## Ga2 Te5 in I4/m, Zn_Ga, 6.25% Zn
r²SCAN-L results
calculated width of the largest electronic gap close to E_F: 1.192 eV
calculated ε(lowest unoccupied) − ε(highest occupied): 0.000 eV
expt.: Ga2 Te5 (I4/m): smallest direct gap 1.36 eV (film, optical absorption corrected for scattering)

## Ge1 K1 Rb1 Zn1 in Amm2, Sr_K, 1 in 8
HSEsol results
calculated width of the largest electronic gap close to E_F: 0.319 eV
M_tot per cell: 1 μB
maximum local spin moment: 0.047 μB

## B1 C4 Cu1 N4 in P-43m, Hg_Cu, 1 in 4
PBEsol results
calculated width of the largest electronic gap close to E_F: 1.332 eV
calculated ε(lowest unoccupied) − ε(highest occupied): 0.373 eV

## monazite-type LaVO₄, Y_La, 1 in 4
PBEsol results
calculated width of the largest electronic gap close to E_F: 3.441 eV
calculated ε(lowest unoccupied) − ε(highest occupied): 3.441 eV
expt.: undoped LaVO4 (monoclinic monazite, P21/c): band gap 3.4 eV (powder, 300 K, diffuse reflectance)

## Ag2 Cl6 Pb1 Sn1 in R3, I_Cl (site 1 of 2), 1 in 24
PBEsol results
calculated width of the largest electronic gap close to E_F: 2.345 eV
calculated ε(lowest unoccupied) − ε(highest occupied): 2.345 eV

## Ba4As2ClI in P2/m, neutral Cl vacancy, 32-atom cell
DD-r²SCANH results
remark: doubtful: a hybrid seldom loses a moment, so this one has probably kept a false state from its start
calculated width of the largest electronic gap close to E_F: 1.519 eV
calculated ε(lowest unoccupied) − ε(highest occupied): 0.000 eV
M_tot per cell: 0.000 μB
maximum local spin moment: 0.000 μB

## stannite Cu2CdSnSe4 in I-42m
HSE06 results
remark: doubtful
calculated width of the largest electronic gap close to E_F: 0.618 eV
expt.: band gap 0.94 eV (stannite, direct)

## CdHgS2 in R3m
optB88-vdW results
calculated width of the largest electronic gap close to E_F: 0.237 eV
calculated ε(lowest unoccupied) − ε(highest occupied): 0.237 eV

## Mg2Mo3O8 in P63mc, Ta substituting for Mg (6-fold site), 1 in 4
HSE06 results
remark: doubtful: a label or description may not fit the structure that was computed
calculated width of the largest electronic gap close to E_F: 0.575 eV
calculated ε(lowest unoccupied) − ε(highest occupied): 0.000 eV

## CdZnTe2 in P1, Ga substituting for Zn (site 3 of 4), 1 in 8
HSE06 results
calculated width of the largest electronic gap close to E_F: 1.208 eV
calculated ε(lowest unoccupied) − ε(highest occupied): 0.000 eV

## S1 Se1 W1 in Pnnm, neutral Se_W, 24-atom cell
HSE06+D3(BJ) results
calculated width of the largest electronic gap close to E_F: 0.529 eV
calculated ε(lowest unoccupied) − ε(highest occupied): 0.332 eV
expt.: S1 Se1 W1 (P3m1): optical gap 1.89 eV (film, 1 layer, 4 K, reflectance contrast and photoluminescence)

## Cd1 Hg1 Te8 Zn6 in Cm, neutral V_Te (site 2 of 8), 32-atom cell
LDA results
calculated width of the largest electronic gap close to E_F: 0.652 eV
calculated ε(lowest unoccupied) − ε(highest occupied): 0.652 eV

## Cd2Zn2Se3Te in Pm, Tl substituting for Cd (next to 4 Se), 12.5% Tl
HSE06 results
remark: doubtful
calculated width of the largest electronic gap close to E_F: 0.502 eV

## TiSn3S6Se2 in P3m1, neutral Li interstitial, 36-atom cell
HSE06+D3(BJ) results
calculated width of the largest electronic gap close to E_F: 0.727 eV
calculated ε(lowest unoccupied) − ε(highest occupied): 0.000 eV

## Ba2 Mg2 Sb3 in P-1, neutral Mgᵢ, 28-atom cell
HSE06 results
calculated width of the largest electronic gap close to E_F: 0.659 eV
calculated ε(lowest unoccupied) − ε(highest occupied): 0.659 eV

## Mg2Zn5O7 in C2/m
HSEsol results
calculated width of the largest electronic gap close to E_F: 3.482 eV
calculated ε(lowest unoccupied) − ε(highest occupied): 3.482 eV

## La2CoPtO6 in P21/c, neutral O vacancy (site 2 of 3), 40-atom cell
HSE06 results
calculated width of the largest electronic gap close to E_F: 2.748 eV
calculated ε(lowest unoccupied) − ε(highest occupied): 2.748 eV
M_tot per cell: 12 μB
maximum local spin moment: 2.644 μB

## LiNbO3-type MgTiO₃, Ca_Ti, 1 in 8
HSE06 results
calculated width of the largest electronic gap close to E_F: 2.591 eV
calculated ε(lowest unoccupied) − ε(highest occupied): 1.964 eV
M_tot per cell: 2 μB
maximum local spin moment: 0.617 μB
expt.: undoped MgTiO3 (geikielite, R-3): band gap 3.7 eV

## Bi2 Br1 S4 Sc1 in C2/m, neutral S_Bi, 48-atom cell
DD-r²SCANH results
calculated width of the largest electronic gap close to E_F: 1.249 eV
calculated ε(lowest unoccupied) − ε(highest occupied): 1.249 eV
M_tot per cell: 1 μB
maximum local spin moment: 0.215 μB

## akimotoite (MgSiO₃) in R-3, Ir_Si, 1 in 14
r²SCAN+D3(BJ) results
remark: doubtful: the run may have ended in a false, metastable or unconverged electronic or spin state
calculated width of the largest electronic gap close to E_F: 3.698 eV
calculated ε(lowest unoccupied) − ε(highest occupied): 0.000 eV
expt.: undoped MgSiO3 (enstatite, Pbca): band gap 8.8 eV (300 K, normal-incidence specular reflectance)

## Ba1 O4 Sc2 in Cmcm
r²SCAN+D3(BJ)-ATM results
calculated width of the largest electronic gap close to E_F: 3.095 eV
calculated ε(lowest unoccupied) − ε(highest occupied): 3.095 eV

## Ag1 In1 S2 in R3m, neutral Agᵢ, 28-atom cell
optB88-vdW results
calculated width of the largest electronic gap close to E_F: 0.397 eV
calculated ε(lowest unoccupied) − ε(highest occupied): 0.000 eV
expt.: undoped Ag1 In1 S2 (chalcopyrite, I-42d): band gap 1.9 eV

## Cl6 K2 S1 in Fm-3m, neutral V_Cl, 36-atom cell
RS-DDH results
calculated width of the largest electronic gap close to E_F: 2.802 eV
calculated ε(lowest unoccupied) − ε(highest occupied): 2.802 eV
M_tot per cell: 1 μB
maximum local spin moment: 0.369 μB

## CaAl2O4 in P21/m
HSE06 results
calculated width of the largest electronic gap close to E_F: 6.900 eV
calculated ε(lowest unoccupied) − ε(highest occupied): 6.900 eV

## Ca2H3Br in P-3m1, neutral Br vacancy, 54-atom cell
LDA results
remark: doubtful
calculated width of the largest electronic gap close to E_F: 0.670 eV

## cinnabar CdTe
sX-LDA results
calculated width of the largest electronic gap close to E_F: 0.738 eV
calculated ε(lowest unoccupied) − ε(highest occupied): 0.738 eV
expt.: CdTe (cubic, F-43m): band gap 1.45 eV

## Ga1 In6 N8 Y1 in P-42m, neutral Liᵢ, 32-atom cell
optB86b-vdW results
calculated width of the largest electronic gap close to E_F: 0.398 eV
calculated ε(lowest unoccupied) − ε(highest occupied): 0.000 eV

## Ti2GeO6 in P42/mnm, Sb substituting for Ti, 1 in 8
PBEsol results
calculated width of the largest electronic gap close to E_F: 1.445 eV
calculated ε(lowest unoccupied) − ε(highest occupied): 0.000 eV

## YSc4InN6 in P3m1
HSE06 results
calculated width of the largest electronic gap close to E_F: 1.394 eV
calculated ε(lowest unoccupied) − ε(highest occupied): 1.394 eV

## Hg5 S6 Zn1 in P3m1, Cd_Hg (site 2 of 5), 1 in 20
PBEsol0 results
calculated width of the largest electronic gap close to E_F: 1.234 eV
calculated ε(lowest unoccupied) − ε(highest occupied): 1.234 eV

## Al1 Ga2 In1 P4 in Pm
HSE06 results
calculated width of the largest electronic gap close to E_F: 2.021 eV
calculated ε(lowest unoccupied) − ε(highest occupied): 2.021 eV

## orthorhombic BeSiN₂, Rh_Si, 1 in 8
DSH results
remark: doubtful
calculated width of the largest electronic gap close to E_F: 2.971 eV